Q: What does vdW-DF-C09 give for TiMoGe in I4/mmm (remark: doubtful: it includes the strain energy of another functional's geometry)?
A: The energy of formation is -0.4 eV per atom.

Task: estimate the PBEsol+D3(BJ) result for AgSn2 in Fm-3m.
Answer: volume 24 Å³ per atom

Task: estimate the HSE06 result for ZrRhNiCu in Pmmm (+4.5% uniaxial strain along [001], other dimensions held).
Answer: calculated band gap 0.0 eV

Task: estimate the PET-OMat-S (machine-learned potential) result for hexagonal Ti<sub>3</sub>TaC<sub>2</sub>N<sub>2</sub> in P-6m2, no. 187.
Answer: volume 10 Å³ per atom

Q: What does HSE06 give for orthorhombic HfCuAl intermetallic in Immm, no. 71 (in the unit cell of HfCuZn)?
A: The density of states within about 0.2 eV of the Fermi level is 0.566 states/eV per atom.

Q: What does r²SCAN give for cubic Ga<sub>4</sub>PN<sub>3</sub> in Pm-3m, no. 221?
A: The volume is 11 Å³ per atom.

Task: estimate the r²SCAN result for orthorhombic MgScNi intermetallic in Cmcm, no. 63.
Answer: energy of formation -0.2 eV per atom

Q: What does LDA (VWN) give for monoclinic Sr<sub>3</sub>BaTe<sub>2</sub>Br<sub>4</sub> in Pm, no. 6 (remark: doubtful: it includes the strain energy of another functional's geometry)?
A: The energy of mixing from Sr2TeBr2 and Ba2TeBr2 in the R-3m structure is 3.366 meV/atom.

Q: What does HSE06 give for Mg2HgZn3Te6 in P3m1?
A: The energy of formation is -0.7 eV per atom.

Q: What does PET-OMAD-S (machine-learned potential) give for Al3As2Sb in Cmc21?
A: The elastic Debye temperature is 320.5 K.

Q: What does PBEsol give for tetragonal CuCaSiGe<sub>2</sub> in I4mm, no. 107?
A: The resistivity times mean free path, ρλ (along c) is 54.98 10⁻¹⁶ Ω m².

Task: estimate the r²SCAN result for TaNiSi in F-43m (at 15 GPa) (remark: doubtful).
Answer: electron-phonon coupling constant λ 1.445 and electrons' mean free path at 300 K 1.503 nm

Q: What does PBEsol give for SrSb2SnO6 in R3 (+3% uniaxial strain along [0001])?
A: The lattice constant a is 6.010 Å, the lattice constant c is 16.72 Å, the density is 5.199 g/cm³, the mean distance to the nearest neighbour is 2.060 Å, the shortest distance from O to its first shell of neighbours is 1.997 Å and the longest distance from O to its first shell of neighbours is 2.346 Å.

Task: estimate the LDA result for tetragonal Sc<sub>2</sub>Zn intermetallic in I4/mmm, no. 139 (in the unit cell of Hf<sub>2</sub>Zn).
Answer: calculated band gap 0.0 eV

Task: estimate the HISS+SOC result for foordite Nb<sub>2</sub>SnO<sub>6</sub>.
Answer: volume 13 Å³ per atom
As measured, it has a volume of 12.87 Å³/atom (diffraction).

Task: estimate the MACE-MPA-0 (machine-learned potential) result for TiVSi in P4/nmm (remark: without LO-TO splitting).
Answer: top optical phonon 375 cm⁻¹

Task: estimate the r²SCAN result for W2Cu3Zn in P4/mmm.
Answer: density 13.02 g/cm³, mean distance to the nearest neighbour 2.620 Å, lattice constant a 2.685 Å and mean distance from the Cu site to its 12 nearest neighbours 2.658 Å

Task: estimate the HSE06 result for Ti2V2CN3 in Cmmm.
Answer: volume 9 Å³ per atom

Task: estimate the rVV10 result for Sn2S3Se in P-1 (+1.6% biaxial strain in the (100) plane, other dimensions held).
Answer: energy relative to the unstrained cell 5.163 meV/atom and mean in-plane stress, positive in tension 1.995 GPa

Q: What does PBEsol give for orthorhombic Zr<sub>4</sub>LiCu intermetallic in Cmmm, no. 65 (remark: without LO-TO splitting)?
A: The top optical phonon is 415 cm⁻¹.

Task: estimate the TM result for rhombohedral SrSe (strontium selenide) in R3m, no. 160.
Answer: volume 31 Å³ per atom
Measurements on SrSe (Fm-3m) find a volume of 30.23 Å³/atom (diffraction).

Task: estimate the PET-OMat-S (machine-learned potential) result for rhombohedral Zr<sub>2</sub>Ir<sub>3</sub>Cd<sub>2</sub> intermetallic in R-3m, no. 166.
Answer: lowest optical phonon at the zone centre (negative if imaginary) 64.60 cm⁻¹

Task: estimate the PBEsol result for trigonal Al<sub>2</sub>SrSi<sub>2</sub>O<sub>8</sub> in P-3, no. 147.
Answer: calculated band gap 4.9 eV

Task: estimate the PBEsol result for Cs₂TaSI₅ in I4mm, tetragonal.
Answer: hole mass (harmonic mean over directions) 0.752 m_e, shear modulus (Hill average) 5.83 GPa, Young's modulus (Hill average) 14.81 GPa, elastic constant C11 23.34 GPa, elastic constant C12 3.76 GPa and elastic constant C13 6.98 GPa

Task: estimate the PBEsol result for tetragonal BaRh<sub>2</sub>P<sub>2</sub> (barium rhodium phosphide) in I4/mmm, no. 139.
Answer: density of states within about 0.2 eV of the Fermi level 0.630 states/eV per atom

Q: What does PBEsol give for trigonal BaIr<sub>2</sub>O<sub>6</sub> (barium iridium oxide) in P-31m, no. 162?
A: The volume is 15 Å³ per atom.

Task: estimate the AM05 result for monoclinic Pb<sub>9</sub>Te<sub>2</sub>Se in C2/m, no. 12.
Answer: density of states within about 0.4 eV of the Fermi level 0.522 states/eV per atom

Task: estimate the PBEsol result for CsRbSn2O3 in R-3m (remark: doubtful).
Answer: mean electronic relative permittivity 4.997 and long-wavelength refractive index (mean over directions) 2.236

Task: estimate the evGW0@PBEsol result for cubic Rb<sub>3</sub>PSe<sub>4</sub> in I-43m, no. 217.
Answer: calculated smallest direct gap 3.959 eV

Q: What does r²SCAN give for trigonal Mg<sub>4</sub>Hg<sub>2</sub>SeTe<sub>5</sub> in P3m1, no. 156 (uniaxial strain ∥ [11-20]: +1.6%, transverse dimensions constant)?
A: The lowest optical phonon at the zone centre (negative if imaginary) is 16.10 cm⁻¹.

Task: estimate the r²SCAN result for LaLuY2O6 in Pm (-1% uniaxial strain along [100]).
Answer: lowest optical phonon at the zone centre (negative if imaginary) 82.06 cm⁻¹, mean electronic relative permittivity 4.252 and long-wavelength refractive index (mean over directions) 2.062

Q: What does rev-vdW-DF2 give for monoclinic GeCl<sub>4</sub> in C2/c, no. 15 (pressure: 3 GPa)?
A: The calculated band gap is 3.4 eV.